InTeCl (space group P2_1/c) by DD-RSH-CAM with spin-orbit coupling => calculated excess of the least direct gap over the band gap by DD-RSH-CAM 0.00 eV
LiMnAs (space group R-3m) by DFT (r2SCAN) => largest atomic moment 4.07 μB, magnetisation 0.00 T, lead of parallel spins over the best other order -314 meV per magnetic atom [experimental value: LiMnAs (tetragonal, antiferromagnetic, P4/nmm): ordered moment 3.72 μB (for Mn, 1.6 K, neutron powder diffraction)]
RbSeO2F (space group P2_12_12_1) by hybrid DFT (HSE06) => calculated band gap 5.17 eV
RaTeI (space group P4bm) by r²SCAN+rVV10 => volume 41.9 Å³/atom